DFT results

crystal, symmetry, case, theory, remark, result, experiment
ZnCu2SiS4, "Pmn2_1, no. 31", "antimony substitutional on silicon, sublattice concentration 1/4", GGA-PBEsol, -, calculated largest eigenvalue gap in the neighborhood of the Fermi level 0.981 eV; calculated E_gap (HOMO-LUMO) 0.000 eV, "undoped ZnCu2SiS4 (orthorhombic, wurtzite-derived, Pmn21): band gap 3.04 eV"
ZnO, F-43m, "Pb substituting for Zn, 12.5% Pb", DD-PBE0, -, calculated largest eigenvalue gap in the neighborhood of the Fermi level 2.220 eV; calculated E_gap (HOMO-LUMO) 2.220 eV, "undoped ZnO (zinc blende, F-43m): band gap 3.27 eV"
Cd4Mg2Se3Te3, "Cm, no. 8", "indium substitutional on magnesium (next to 3 Se and 1 Te), sublattice concentration 1/6", GGA-PBEsol, doubtful, calculated largest eigenvalue gap in the neighborhood of the Fermi level 0.347 eV, -
TaIrCoAl, R3m, -, HSE, -, calculated largest eigenvalue gap in the neighborhood of the Fermi level 1.132 eV; calculated E_gap (HOMO-LUMO) 1.132 eV; maximum spin magnetic moment on a single atom 1.815 Bohr magnetons, -
CdPb3Te4, "Cmmm, no. 65", "thallium substitutional on lead (site 2 of 2), sublattice concentration 1/12", HSE, -, calculated largest eigenvalue gap in the neighborhood of the Fermi level 0.217 eV; calculated E_gap (HOMO-LUMO) 0.000 eV, -
AuNa2RbO2, "Pnnm, no. 58", "lithium substitutional on sodium, sublattice concentration 1/16", HSE, -, calculated largest eigenvalue gap in the neighborhood of the Fermi level 3.500 eV; calculated E_gap (HOMO-LUMO) 3.500 eV, -
CdUO4, "Cmmm, no. 65", "neutral vacant oxygen site (3-fold site), 24-atom supercell", HSE, doubtful, calculated largest eigenvalue gap in the neighborhood of the Fermi level 1.418 eV, -
Li2SrSnSe4, I-42m, "Na substituting for Li, 1 in 8", mTASK, -, calculated largest eigenvalue gap in the neighborhood of the Fermi level 2.940 eV; calculated E_gap (HOMO-LUMO) 2.940 eV, -
Sn3Cd2MgO6, "P1, no. 1", "phosphorus substitutional on oxygen (next to 2 Cd and 2 Sn), sublattice concentration 1/12", rVV10, doubtful: it relaxed to a cell whose proportions differ from the given one's by over 8%, calculated largest eigenvalue gap in the neighborhood of the Fermi level 0.826 eV; calculated E_gap (HOMO-LUMO) 0.078 eV, -
KTlS3, Cc, -, GGA-PBEsol, -, calculated largest eigenvalue gap in the neighborhood of the Fermi level 0.759 eV; calculated E_gap (HOMO-LUMO) 0.759 eV, -
HfZrO4, I41/amd, -, HSE, -, calculated largest eigenvalue gap in the neighborhood of the Fermi level 5.157 eV; calculated E_gap (HOMO-LUMO) 5.157 eV, -
SnSSe, "I2_12_12_1, no. 24", "arsenic substitutional on selenium, dopant: As, 10%", PBE0-1/3, -, calculated largest eigenvalue gap in the neighborhood of the Fermi level 3.214 eV; calculated E_gap (HOMO-LUMO) 3.214 eV; cell spin magnetic moment 1 Bohr magnetons; maximum spin magnetic moment on a single atom 0.425 Bohr magnetons, "SnSSe (alloy, P-3m1): band gap 1.59 eV (nanostructure, diffuse reflectance)"
HgCd3S3Se, "Amm2, no. 38", -, GGA-PBEsol, -, calculated largest eigenvalue gap in the neighborhood of the Fermi level 0.337 eV; calculated E_gap (HOMO-LUMO) 0.337 eV, -
CdCs3Cl5, "I4/mcm, no. 140", -, PBE0-1/3, -, calculated largest eigenvalue gap in the neighborhood of the Fermi level 6.436 eV; calculated E_gap (HOMO-LUMO) 6.436 eV, -
CdPb2SeTe2, "P3m1, no. 156", -, HISS+SOC, doubtful: this method may have relaxed the cell to another structure than the given one, calculated largest eigenvalue gap in the neighborhood of the Fermi level 0.637 eV; calculated E_gap (HOMO-LUMO) 0.637 eV, -
fluorite CeO2, -, -, r²SCAN, -, calculated largest eigenvalue gap in the neighborhood of the Fermi level 2.227 eV; calculated E_gap (HOMO-LUMO) 2.227 eV, "band gap 3.2 eV (fluorite, single crystal, UV-visible absorption)"
2H-Ge, -, "substitutional ruthenium impurity, sublattice concentration 1/48", r2SCAN0, -, calculated largest eigenvalue gap in the neighborhood of the Fermi level 1.746 eV; calculated E_gap (HOMO-LUMO) 1.746 eV, -
ordered inverse spinel TiMg2O4, -, "platinum substitutional on magnesium (6-fold site), sublattice concentration 1/8", HSE, -, calculated largest eigenvalue gap in the neighborhood of the Fermi level 2.707 eV; calculated E_gap (HOMO-LUMO) 2.707 eV, -
beta-As2Te3, R-3m, "Rh substituting for As, 1 in 14", r2SCAN+D3(BJ), -, calculated largest eigenvalue gap in the neighborhood of the Fermi level 0.390 eV; calculated E_gap (HOMO-LUMO) 0.390 eV, undoped As2Te3 (amorphous): optical gap 0.87 eV
TaLuO4, "P2/c, no. 13", "rhodium substitutional on lutetium, sublattice concentration 1/4", CAM-B3LYP, -, calculated largest eigenvalue gap in the neighborhood of the Fermi level 6.956 eV; calculated E_gap (HOMO-LUMO) 6.956 eV, -
Sn3ZrS6Se2, "P3m1, no. 156", -, HSE06+D3(BJ), -, calculated largest eigenvalue gap in the neighborhood of the Fermi level 1.103 eV; calculated E_gap (HOMO-LUMO) 1.103 eV, -
AlVSc2O6, "R3, no. 146", "nitrogen substitutional on oxygen (site 2 of 2), dopant: N, 4.17%", r2SCAN0, doubtful: the cell isn't fully relaxed, calculated largest eigenvalue gap in the neighborhood of the Fermi level 4.354 eV; calculated E_gap (HOMO-LUMO) 4.354 eV; cell spin magnetic moment 7 Bohr magnetons; maximum spin magnetic moment on a single atom 1.635 Bohr magnetons, -
TaKO3, "Pm-3m, no. 221", "chromium substitutional on tantalum, dopant: Cr, 12.5%", GGA-PBEsol, doubtful, calculated largest eigenvalue gap in the neighborhood of the Fermi level 0.701 eV, "undoped TaKO3 (perovskite, Pm-3m): band gap 3.5 eV"
SnPt2S4Se2, P3m1, "neutral S vacancy (site 4 of 4), 36-atom cell", HSE06+D3, -, calculated largest eigenvalue gap in the neighborhood of the Fermi level 0.549 eV; calculated E_gap (HOMO-LUMO) 0.549 eV, -